C4H4CuN3O3 (Pnma): theory against experiment

Volume. Calculations give 10.01 Å³/atom with r2SCAN+rVV10. In the lab it is 10.56 Å³/atom (293 K, diffraction).